{"formula": "Nb3TeCl7", "sg": "P-3m1", "case": "sheet, 1 layer", "xc": "PET-OMAD-S+D3(BJ) (machine-learned potential)", "energy of cleavage [J m-2]": 0.43}
{"formula": "ScZnRhO4", "sg": "Imma", "case": "Pb substituting for Rh, 1 in 4", "xc": "PBEsol", "remark": "doubtful", "total spin moment ms of the cell [Bohr magnetons]": 0.289, "highest spin moment of any atom [Bohr magnetons]": 0.043}
{"formula": "Sr2SbBr", "sg": "R-3m, No. 166", "xc": "HSE06", "calculated Eg (direct) [eV]": 1.649}
{"formula": "Ta5Ru", "sg": "C2/m, No. 12", "case": "(100) slab, d_slab = 4.8 Å", "xc": "r2SCAN", "average nearest-neighbor distance [Å]": 2.658, "distance between the top and bottom atomic planes of the slab [Å]": 2.776, "shortest nearest-neighbor distance [Å]": 2.645}
{"formula": "ZrO2", "sg": "P42/nmc", "case": "Ag substituting for Zr, 25% Ag", "xc": "r2SCAN", "lattice constant c [Å]": 5.161, "⟨d⟩ from the doped site to its 4 NNs [Å]": 2.028, "ΔV_atom/V_atom [%]": 0.436}
{"formula": "Nb6RhAu", "sg": "Pm-3, No. 200", "case": "cadmium substituting for gold, sublattice concentration 1/4", "xc": "HSE06", "remark": "doubtful: it includes the strain energy of another functional's geometry", "substitution energy E_sub [eV]": 1.11}
{"formula": "Zr4NbN4", "sg": "I4/m", "case": "neutral Zr interstitial, 36-atom cell", "xc": "r2SCAN", "DOS near EF (about ±0.4 eV) [states/eV per atom]": 0.350}
{"formula": "WMoSSe3", "sg": "P21/m, No. 11", "case": "2D form, 2-layer", "xc": "r2SCAN+D3(BJ)", "calculated Eg (direct) [eV]": 1.660}
{"formula": "Rb2KRhF6", "sg": "Fm-3m, No. 225", "xc": "HSE06", "calculated width of the largest electronic gap close to EF [eV]": 4.736, "calculated occupied-unoccupied gap [eV]": 4.736}
{"formula": "Ba2Au", "sg": "I4/mmm, No. 139", "xc": "r2SCAN+SOC", "DOS near EF (about ±0.4 eV) [states/eV per atom]": 0.889}
{"formula": "Pt2Sn5", "case": "(10-11) film, about 8 Å thick, with Ge for the outermost Sn", "xc": "PBEsol", "work function Φ [eV]": 4.35}
{"formula": "YAgSe2", "sg": "P-421m", "xc": "HSE06", "remark": "doubtful: it includes the strain energy of another functional's geometry", "ΔEf [eV per atom]": -1.45}
{"formula": "HfZrCoAs", "sg": "P21/m, No. 11", "case": "(100) slab, d_slab = 9.9 Å", "xc": "PBEsol", "work function Φ [eV]": 4.07}
{"formula": "Sr2CN2F2", "sg": "P-3m1, No. 164", "case": "(11-20) slab, d_slab = 6.0 Å", "xc": "HISS", "calculated band gap [eV]": 3.95}
{"formula": "ordered GaTe0.25S0.75", "sg": "Cm, No. 8", "case": "2D form, 2-layer", "xc": "PBEsol+D3(BJ)", "remark": "doubtful", "CBM depth below vacuum [eV]": 3.80}
{"formula": "Be2Hf", "sg": "P6/mmm, No. 191", "case": "(11-20) slab, d_slab = 7.5 Å", "xc": "PBEsol", "calculated band gap [eV]": 0.00}
{"formula": "gamma-GaSe", "sg": "R3m", "case": "Cr substituting for Se (site 1 of 2), 1 in 14", "xc": "HISS", "calculated width of the largest electronic gap close to EF [eV]": 0.588, "calculated occupied-unoccupied gap [eV]": 0.000, "total spin moment ms of the cell [Bohr magnetons]": 4, "highest spin moment of any atom [Bohr magnetons]": 4.130, "measured": "undoped GaSe (R3m): band gap = 2.0 eV"}
{"formula": "Co4Ni5", "sg": "I4/mmm", "case": "(001) surface, 3.5 Å film", "xc": "PBEsol+DMFT", "calculated band gap [eV]": 0.00}
{"formula": "Zr2CrN3", "sg": "Immm, No. 71", "xc": "r2SCAN+rVV10", "net magnetization [μB/atom]": 0.44}
{"formula": "In2Ga2Al3N7", "sg": "R3m, No. 160", "case": "tin substituting for gallium (site 1 of 2), sublattice concentration 1/6", "xc": "HSE06", "calculated occupied-unoccupied gap [eV]": 0.000}
{"formula": "Mn3Co3Ni4", "sg": "P4mm, No. 99", "xc": "PBEsol", "DOS near EF (about ±0.4 eV) [states/eV per atom]": 1.419, "electron spin polarization in an energy window around EF [%]": -2.26, "highest spin moment of any atom [Bohr magnetons]": 1.741}
{"formula": "GeSiCSn", "sg": "Cm, No. 8", "case": "gallium substituting for silicon (site 3 of 3), dopant: Ga, 16.7%", "xc": "LDA", "DOS near EF (about ±0.4 eV) [states/eV per atom]": 0.139}
{"formula": "AuSn", "sg": "Pnma, No. 62", "case": "(100) slab, d_slab = 4.3 Å", "xc": "LDA", "remark": "doubtful: it includes the strain energy of another functional's geometry", "surface energy [J m-2]": 0.77}
{"formula": "NiAs-type PdTe", "case": "neutral palladium vacancy, 32-atom supercell, Te-rich conditions", "xc": "PBEsol", "formation enthalpy [eV]": -0.21}
{"formula": "infinite-layer PrNiO2", "xc": "r2SCAN", "net magnetization [μB/atom]": 0.74}
{"formula": "VMoO5", "sg": "Cm, No. 8", "xc": "r2SCAN", "ΔEf [eV per atom]": -2.26}
{"formula": "CoCuAl", "sg": "P21/m, No. 11", "case": "(100) slab, d_slab = 11.5 Å", "xc": "r2SCAN", "DOS near EF (about ±0.2 eV) [states/eV per atom]": 0.458, "electron spin polarization in an energy window around EF [%]": -33.43, "highest spin moment of any atom [Bohr magnetons]": 1.811}
{"formula": "SrReO3", "sg": "C2/m, No. 12", "case": "(001) slab, d_slab = 12.5 Å", "xc": "LDA", "calculated band gap [eV]": 0.00}
{"formula": "RhPt8", "sg": "I4/mmm", "case": "Al substituting for Pt (next to 11 Pt and 1 Rh), 1 in 24", "xc": "HSE06", "DOS near EF (about ±0.4 eV) [states/eV per atom]": 1.069}
{"formula": "Zn4SSe3", "sg": "P-4m2", "case": "Al substituting for Zn (next to 4 Se), 1 in 16", "xc": "r2SCAN", "lattice parameter along the a axis [Å]": 3.982, "lattice constant c [Å]": 11.23, "⟨d⟩ from the doped site to its 4 NNs [Å]": 2.430, "ΔV_atom/V_atom [%]": 1.587}
{"formula": "Ti2WGe2", "sg": "P4/mbm, No. 127", "case": "(101) slab, d_slab = 12.3 Å", "xc": "HSE06", "DOS near EF (about ±0.2 eV) [states/eV per atom]": 0.376}
{"formula": "CoTiO3", "sg": "R-3", "case": "(0001) surface, 9.2 Å film", "xc": "PBEsol", "surface energy [J m-2]": 0.91}